DFT results

Q: What does DFT (r2SCAN) give for CdPb2S2Se (P3m1)?
A: The calculated widest gap near the Fermi level is 0.903 eV and the calculated gap between filled and empty levels is 0.903 eV.

Task: estimate the optB88-vdW result for a neutral Zn interstitial in MgZn3O4 (R3m) (32-atom cell).
Answer: calculated widest gap near the Fermi level 0.893 eV and calculated gap between filled and empty levels 0.000 eV
In experiments on MgZn3O4 (alloy, P63mc), the band gap is 3.83 eV (film, optical absorption).